DFT results

Task: estimate the r2SCAN+rVV10 result for Cu2YRbSb2 (space group P-3m1, No. 164).
Answer: main component Vzz of the EFG tensor at Rb -3.97 ×10²¹ V/m², EFG asymmetry (Rb) 0.00, magnitude of the Rb quadrupole coupling constant 12.8 MHz, highest ν_NQR(Rb) 6.40 MHz, main component Vzz of the EFG tensor at Y 0.34 ×10²¹ V/m² and EFG asymmetry (Y) 0.00

Q: What does r2SCAN+rVV10 give for PtCoTe4 (space group C2/m, No. 12)?
A: The Co 3d electron count per atom (filled states) is 8.0, the normalized first moment of the occupied Co 3d projected density of states about EF is -1.65 eV, the Pt 5d electron count per atom (filled states) is 8.9, the normalized first moment of the occupied Pt 5d projected density of states about EF is -4.10 eV, the Te 5s electron count per atom (filled states) is 1.9 and the normalized first moment of the occupied Te 5s projected density of states about EF is -11.65 eV.

Q: What does r2SCAN+rVV10 give for Bi3Rh (space group Im-3, No. 204)?
A: The lightness (L*) is 82, the CIELAB a* is 1, the CIELAB b* (+ yellow, − blue) is 1 and the CIELAB chroma C* is 1.

Task: estimate the DFT (r2SCAN) result for In4CuIrSr2 (space group Amm2, No. 38).
Answer: Ir 5d electron count per atom (filled states) 8.3, normalized first moment of the occupied Ir 5d projected density of states about EF -2.13 eV, Cu 3d electron count per atom (filled states) 9.7, normalized first moment of the occupied Cu 3d projected density of states about EF -3.21 eV, In 5s electron count per atom (filled states) 1.3 and normalized first moment of the occupied In 5s projected density of states about EF -5.61 eV

Task: estimate the r2SCAN+U result for LiAgCo2F8 (space group Cmmm).
Answer: me* (DOS) 5.2 m_0, effective DOS Nc (T = 300 K) 3e+20 cm⁻³, energy of the next same-spin conduction band above the lowest conduction band 0.08 eV, mh* 0.54 m_0, mdh* 2.3 m_0 and hole effective density of states (Nv) at 300 K 8.9e+19 cm⁻³

Q: What does DFT (r2SCAN) give for CoFeCaB2 (space group I-4m2, No. 119)?
A: The magnitude of the B quadrupole coupling constant is 1.43 MHz and the highest ν_NQR(B) is 0.718 MHz.

Task: estimate the DFT (r2SCAN) result for Nb4SbS8 (space group P63/mmc, No. 194).
Answer: interband contribution to ε2 at 0.5 eV 2.2, interband contribution to ε2 at 0.75 eV 4.5, interband contribution to ε2 at 1 eV 5.6, interband contribution to ε2 at 1.25 eV 4.3, interband contribution to ε2 at 1.5 eV 5.1 and interband contribution to ε2 at 2 eV 7.9

Q: What does DFT (r2SCAN) give for Pd2La3Si2N3 (space group I4/mmm, No. 139)?
A: The average Bader volume of La is 20.7 Å³, the average Bader volume of Pd is 18.6 Å³, the average Bader volume of Si is 10.7 Å³ and the average Bader volume of N is 16.9 Å³.

Task: estimate the r2SCAN+U result for MnFe(PO4)2 (space group Pmc21).
Answer: energy above the hull (EAH) 11 meV atom⁻¹ and crystallographic density Dx 3.65 g/cm^3

Q: What does DFT (r2SCAN) give for Rh5Nb4Mg (space group P4/mmm, No. 123)?
A: The real part ε1 of the complex permittivity for 633 nm light is -1.7 and the ε2 at 633 nm is 34.

Q: What does DFT (r2SCAN) give for Pd6Ba2GeTe (space group C2/m, No. 12)?
A: The DOS at EF is 0.33 per eV per atom.

Task: estimate the r2SCAN+U+rVV10 result for Fe2NaCsI8 (space group P-3, No. 147).
Answer: V/N 40.8 Å³ per atom

Task: estimate the r2SCAN+rVV10 result for Hg2NaCs3Cl8 (space group P-3m1, No. 164).
Answer: average Bader volume of Cs 39.6 Å³, average Bader volume of Na 8.7 Å³, average Bader volume of Hg 24.9 Å³ and average Bader volume of Cl 35.0 Å³

Task: estimate the r2SCAN shifted to the HSE06 gap result for In2ScF5 (space group C2/c, No. 15).
Answer: direct-transition absorption onset at α = 1 × 10⁴ cm⁻¹ 3.40 eV, calculated offset of the absorption onset above the band gap 0.64 eV, direct-transition absorption onset at α = 10 × 10⁴ cm⁻¹ 3.48 eV, α_dir(589 nm) 0.00 per μm and ideal PCE at 0.5 μm absorber thickness (direct transitions only) 1.4 %

Q: What does r2SCAN+rVV10 give for C12H16AgBF4N4O2 (space group P-4, No. 81)?
A: The ⟨q_Bader⟩(Ag) is 0.75 e, the ⟨q_Bader⟩(B) is 2.52 e, the ⟨q_Bader⟩(C) is 0.55 e, the ⟨q_Bader⟩(O) is -1.13 e, the ⟨q_Bader⟩(N) is -1.36 e and the ⟨q_Bader⟩(H) is 0.09 e.

Task: estimate the hybrid DFT (HSE06) result for orthorhombic SnCu4S4.
Answer: calculated VBM–CBM gap 0.58 eV
When SnCu4S4 (Pnma) is measured, the band gap is 0.92 eV (orthorhombic room-temperature phase, powder, 300 K, diffuse reflectance spectroscopy).